Computed values

| crystal | symmetry | system | method | result | expt. |
|---|---|---|---|---|---|
| CuPt-ordered In2SbAs | - | - | AM05 | density of states within about 0.2 eV of the Fermi level 0.033 states/eV per atom | - |
| KLiTa2O6 | R3 | +1.5% biaxial strain in the (0001) plane, other dimensions held | r²SCAN | theoretical smallest direct gap 3.216 eV | - |
| SrHCl | P63/mmc | - | PET-OMAD-S (machine-learned potential) | volume 19.2 Å³ per atom | SrHCl (P4/nmm): volume = 19.55 Å³/atom (diffraction) |
| PbBeSeS | Pmm2 | - | r²SCAN | density of states within about 0.2 eV of the Fermi level 0.039 states/eV per atom | - |
| α-quartz GeO2 | P3121 | - | GGA-PBEsol | volume 13.6 Å³ per atom | volume = 13.54 Å³/atom (298 K, diffraction) |
| cubic TiBaO3 | - | ε_biax = +1.6% in the (001) plane, all other strains zero | revPBE | energy relative to the unstrained cell 7.375 meV/atom; mean in-plane stress, positive in tension 5.289 GPa | - |
| orthorhombic GeS | Pnma | - | LDA | volume 18.9 Å³ per atom | volume = 20.54 Å³/atom (diffraction) |
| PbCr7O12 | R-3 | - | PBE+U | magnetic moment 1.00 μB per atom | - |